ordered AlP₀.₅Sb₀.₅ [R3m] by PBEsol -> average volume per atom 24.5 Å³ per atom
rocksalt LiF by PBEsol -> enthalpy of formation -2.96 eV per atom; vs expt.: formation enthalpy -147.45 kcal/mol, or -3.197 eV/atom (single crystal, 298.15 K)
ordered InSe₀.₅S₀.₅ [P3m1], sheet, 3 layers by PBE+D3(BJ) (remark: doubtful) -> ionization potential (IP) 5.83 eV
NbTaLi₂O₆ [R3], neutral Ta_{Nb}, 40-atom cell by PBEsol -> mean outward displacement of first-shell atoms from the defect site 0.001 Å, max. displacement of host atoms 0.035 Å
(001) Cr3S4-type Co₃Se₄ surface, 5.3 Å film by MACE-MPA-0 (machine-learned potential) -> γ_surf 0.55 J/m²
(100) Ag₃KSe₂ surface [C2/m], 15.1 Å film by PBE -> average nearest-neighbor distance 2.796 Å, slab thickness between the outermost nuclei 13.59 Å, minimum interatomic distance 2.550 Å
ordered Si₁.₅Ge₀.₅C [I4̄m2] by PBEsol -> enthalpy of formation 0.15 eV per atom
CdI2-type MgI₂ [P3̄m1] by HSE06+D3(BJ) -> theoretical Eg 4.45 eV
(110) ordered InTe₀.₅Se₀.₅ surface [P4/mmm], 6.1 Å film by PBE -> vacuum work function 4.52 eV
(010) Al₂AgNi surface [C2/m], 8.5 Å film by PBE -> γ_surf 1.25 J/m²
Ga4AlAs5 [R3m], neutral Ga vacancy (site 3 of 4), 30-atom cell by PBEsol (remark: doubtful) -> net spin magnetic moment per cell 0.333 μB, maximum site-projected spin moment 0.049 μB
Nb₂LiKO₆ [C2] by r2SCAN -> average electron effective mass 2.69 m₀
(101̄1) C surface [R3̄], 3.9 Å film, hydrogen-capped by HSE06@PBE -> theoretical Eg 4.54 eV; vs expt.: bulk C (diamond): band gap 5.47 eV (near room temperature)
(112̄0) Re₃N surface [P6̄m2], 7.0 Å film by LDA -> density of electronic states g(E) within roughly 0.2 eV on either side of the Fermi level 0.794 states/eV per atom
MoWSe₃Te [P3m1], neutral Se_{Te}, 24-atom cell by HSEsol -> theoretical largest Eg near the Fermi energy 1.288 eV, theoretical HOMO-LUMO energy gap ΔEHL 1.288 eV
AgKSiO₃ [C2/c] by r2SCAN (remark: doubtful) -> hole conductivity effective mass (directional harmonic mean) 1.379 m₀
(112̄0) ordered GaAs₀.₄Sb₀.₆ surface [R3m], 4.3 Å film by PBE -> γ_surf 0.35 J/m²
Pt₃NiCo₄B₄ [Amm2] by PET-OMat-S (machine-learned potential) (remark: doubtful: the cell and its end members may not have kept one structure) -> CoNiB–CoPtB mixing energy (Fmmm endmembers as reference) -19.82 meV atom⁻¹
monoclinic KO3Cl [P21/m], (010) surface, 5.6 Å film by PBEsol -> theoretical Eg 5.54 eV; vs expt.: bulk KO3Cl (P21/m): band gap 8.0 eV (reflection and photoemission yield spectra)
Ni6AsP2 [P-6] by PBEsol -> enthalpy of formation -0.46 eV per atom
InScO₃ [R32], Ge_{In}, 1 in 8 by PBE -> a 5.435 Å, lattice parameter c 14.64 Å, mean distance between the dopant and its 6 nearest neighbours 2.182 Å, relative change in mean atomic volume -0.528 %
Sn3GeAsS2Cl [Pm] by rev-vdW-DF2 (remark: doubtful: the gap is so narrow that the bands may be crossed or inverted) -> theoretical Eg 0.08 eV
(100) SnCuO₂ surface [P4/nmm], 7.6 Å film by PBEsol -> density of electronic states g(E) within roughly 0.2 eV on either side of the Fermi level 0.379 states/eV per atom
Ga₄AsN₃ [P4̄3m] by RPBE -> theoretical Eg 0.00 eV